GeF2 (space group Pnma) (+1.5% biaxial strain in the (001) plane) was studied in PBE+D3(BJ), where its longest distance from Ge to its first shell of neighbours equals 1.996 Å and its strain normal to the (001) plane equals -1.193 %.
Experimentally, CaTiO3 (Pnma) has a volume of 11.17 Å³/atom (diffraction). cubic perovskite CaTiO3 was studied in optB88-vdW, where its volume equals 11.6 Å³/atom.
ordered Ta0.5Nb0.5WC2 (space group P2/m) (biaxially strained by -0.5% in the (100) plane) was studied in PBE, where its volume equals 10.8 Å³/atom.
ordered Sn0.75Ge0.25O2 (space group C2/m) (biaxially strained by -3% in the (001) plane) was studied in PET-OMat-S (machine-learned potential), where its energy relative to the unstrained cell equals 19.79 meV/atom and its mean in-plane stress, positive in tension equals -8.640 GPa.
BaSnO2 (space group P4mm) was studied in optB88-vdW, where its elastic constant C13 equals 43.77 GPa, its elastic constant C33 equals 45.68 GPa, its elastic constant C44 equals 19.89 GPa and its Poisson's ratio (Hill average) equals 0.342.
ordered Y3Sc0.5Al0.5N4 (space group C2/m) (-2% axial strain in the [001] direction) was studied in PBEsol, where its volume equals 13.1 Å³/atom.
ordered Hf0.25Zr0.75S2 (space group P-42m) was studied in PBE (remark: doubtful: the cell is unstable against strain in DFT), where its elastic constant C11 equals 132.9 GPa, its elastic constant C12 equals 84.71 GPa, its elastic constant C13 equals 78.11 GPa, its elastic constant C33 equals 132.4 GPa and its elastic constant C44 equals -275.3 GPa.
When BN (P-6m2) is measured, the optical gap is 6.04 eV (deep-UV cryogenic micro-photoluminescence of the exciton). BN (space group P-6m2) was studied in HSE03, where its theoretical band gap equals 5.43 eV.
cubic perovskite CaNbO3 was studied in LDA, where its density of states within about 0.2 eV of the Fermi level equals 0.234 states/eV per atom.
Within PBEsol, ordered Pt5Ga0.5Al0.5P (space group Pmmm) (+3% axial strain in the [100] direction) is found to have a longest distance from P to its first shell of neighbours of 2.478 Å and a mean transverse strain of -1.096 %.
Within PBEsol, Bi3SbSeTe5 (space group Cm) (remark: doubtful: the gap is so narrow that the bands may be crossed or inverted) is found to have a theoretical band gap of 0.14 eV.
Within PET-MAD-S 1.6 (machine-learned potential), ordered YSc0.75In0.25N2 (space group P2/m) is found to have a lowest optical phonon at the zone centre (negative if imaginary) of 88.64 cm⁻¹.
ordered NiAs0.5Sb0.5 (space group P-6m2) (under 2 GPa) was studied in PBEsol+SOC, where its volume equals 15.2 Å³/atom.
ferrotapiolite (FeTa2O6) (ferromagnetic) was studied in r²SCAN, where its net moment equals 0.44 μB/atom.
Within PET-OMat-S (machine-learned potential), NiCuGe2 (space group Pnnm) is found to have a volume of 14.9 Å³/atom.
Within PBE+D3(BJ), ordered Cs0.75Li0.25Ge (space group Pnma) is found to have an energy of formation of -0.27 eV/atom.
When WN (hP2, P-6m2) at ambient pressure is measured, a = 2.9 Å. When WN (hexagonal, P-6m2) at ambient pressure is measured, the density is 15940 kg/m³, or 15.94 g/cm³. Within PBE, delta-WN (space group P-6m2) (at 10 GPa) is found to have a lattice constant a of 2.840 Å, a lattice constant c of 2.888 Å, a density of 16.29 g/cm³, a mean distance to the nearest neighbour of 2.185 Å and a mean distance from the N site to its 6 nearest neighbours of 2.185 Å.
Within PBE+D3(BJ), TiSnS4 (space group P-3m1) (remark: doubtful: the gap is so narrow that the bands may be inverted) is found to have a mean electron mass of 0.66 m_e.
Within PBEsol, ordered Sn0.25Ge0.75O2 (space group Cmmm) is found to have a theoretical band gap of 1.13 eV.
Within PET-OMat-S (machine-learned potential), Fe2PCl (space group P-4m2) is found to have a lowest optical phonon at the zone centre (negative if imaginary) of 101.9 cm⁻¹.
Within r²SCAN, V2SeO4F2 (space group Imma) is found to have a net moment of 0.44 μB/atom.
ordered Na0.25Li0.75Ta0.5Nb0.5O3 (space group Cm) (biaxially strained by -1.5% in the (001) plane) was studied in PBE, where its volume equals 14.8 Å³/atom.
Tl9Sb2AsS9 (space group P3m1) (biaxially strained by +2% in the (11-20) plane) was studied in PBE (remark: doubtful), where its hole mass (harmonic mean over directions) equals 1.483 m_e.
Within WC, ordered Si0.5Ge0.25Sn0.25 (space group P3m1) (-2.25% axial strain in the [1-100] direction) is found to have a density of states within about 0.2 eV of the Fermi level of 0.127 states/eV per atom, an energy relative to the unstrained cell of 3.212 meV/atom and a uniaxial stress, positive in tension of -1.823 GPa.